Crystal; Space group; System; Theory; Remark; Result; observed
β-AlNi; -; Ge_Al defect, 1/16 substitution; DFT-PBEsol; -; substitution energy E_sub 0.86 eV; -
ZrSn3S8; P2/m; -; PBE+D3(BJ); -; calculated Eg 0.47 eV; -
CrAs (chromium monoarsenide); Pnma; (100) face, 5.6 Å thick film; DFT-PBEsol; doubtful: the cells may differ in a second way, such as a distortion that only some of them made, so their differences needn't come from the stated change; "density of states within about 0.2 eV of the Fermi energy 0.888 states/eV per atom; near-EF spin polarization 34.17 %; maximum local spin moment 2.738 μ_B"; -
strontium titanium tin oxide Sr2TiSnO6; I4/m; (100) face, 11.2 Å thick film; SevenNet-0+D3(BJ) (machine-learned potential); -; E_surf 1.31 J m⁻²; -
Ta5NbC6; C2/m; (100) surface, 14.2 Å film; DFT (r2SCAN); -; WF 4.06 eV; -
AlB2-type magnesium diboride(11-20); P6/mmm; 7.6 Å thick film; DFT (LDA); -; WF 4.67 eV; -
lithium copper chloride Li5CuCl6; P3m1; Cd_Li defect (site 2 of 5), 1/15 substitution; MACE-MPA-0+D3(BJ) (machine-learned potential); -; substitution energy E_sub 2.93 eV; -
hafnium zirconium selenide HfZr2Se6; P-3m1; neutral V_Hf defect, 36-atom supercell, referenced to the pure elements; DFT (LDA); doubtful: it includes the strain energy of another functional's geometry; formation energy 7.16 eV; -
Nb; Im-3m; neutral N interstitial, 32-atom cell, from the pure elements; DFT-PBEsol; doubtful: it includes the strain energy of another functional's geometry; formation energy -2.99 eV; -
Ba3SiO5; I4/mcm; -; DFT-PBEsol; -; average volume per atom 16.6 A^3/atom; volume = 16.62 Å³/atom (diffraction)
In2GaSb3; P3m1; (11-20) surface, 4.5 Å film; DFT-PBEsol; -; E_surf 0.39 J m⁻²; -
baddeleyite (zirconium(IV) oxide); -; (010) face, 5.2 Å thick film; PET-MAD-S 1.6 (machine-learned potential); -; E_surf 2.53 J m⁻²; ZrO2 (monoclinic, P21/c): mean surface energy = 3.4 J/m² (surface enthalpy, anhydrous surface, averaged over facets, calorimetry on nanoparticles)
B3 magnesium monoxide; -; -; DFT-PBE; -; "Voigt–Reuss–Hill shear modulus 47.37 GPa; VRH-averaged elastic modulus E 124.8 GPa; single-crystal elastic constant C11 142.4 GPa; single-crystal elastic constant C12 100.2 GPa; single-crystal elastic constant C44 80.62 GPa"; "MgO (Fm-3m): Young's modulus = 303.4 GPa (ceramic); MgO (periclase, Fm-3m): shear modulus = 130 GPa (298 K)"
hafnium tantalum niobium carbide HfTaNbC3; Imm2; (100) face, 9.5 Å thick film; DFT (r2SCAN); -; "average nearest-neighbor distance 2.160 Å; separation of the film's two opposite outermost atomic planes 7.973 Å; shortest nearest-neighbor distance 2.072 Å"; -
magnesium zinc selenide MgZn2Se3; Imm2; (010) face, 18.3 Å thick film; MACE-MPA-0 (machine-learned potential); -; E_surf 0.29 J m⁻²; -
1T-HfSe2; P-3m1; -; DFT (LDA); doubtful: the gap is so narrow that the bands may be crossed or inverted; calculated Eg 0.12 eV; band gap = 1.1 eV
SnGeTe3Se; -; sheet; DFT (r2SCAN); -; E_form -0.02 eV per atom; -
yttrium scandium aluminum oxide YScAl2O6; R3; -; AM05; -; calculated Eg 4.37 eV; -
ordered Hf0.5Zr0.5O2; Pmmn; -; DFT-PBEsol; -; "unit-cell edge length a 3.576 Å; b-axis length 3.576 Å; c-axis lattice parameter 10.34 Å"; -
wurtzite aluminum monophosphide(11-20); -; 9.6 Å thick film; HSE06@PBE; -; calculated Eg 2.62 eV; bulk AlP (zincblende, F-43m): band gap = 2.52 eV (300 K, indirect)
KBi2; Fd-3m; neutral K vacancy, 24-atom cell, Bi-rich; revPBE; doubtful: the k-mesh, or the interpolation on it, may be too coarse; formation energy 0.62 eV; -
tantalum molybdenum carbide TaMoC2; Imm2; (100) face, 4.4 Å thick film; vdW-DF2; -; density of states within about 0.2 eV of the Fermi energy 0.726 states/eV per atom; -
Mn2Fe2Co intermetallic; Cm; (010) face, 4.8 Å thick film; DFT (r2SCAN); -; "density of states within about 0.2 eV of the Fermi energy 0.807 states/eV per atom; near-EF spin polarization -47.31 %; maximum local spin moment 3.644 μ_B"; -
WS2 (tungsten(IV) sulfide); -; neutral S_W defect in a sheet, supercell size: 36 atoms, chemical potential limit: W-rich; SevenNet-0 (machine-learned potential); -; formation energy 5.59 eV; -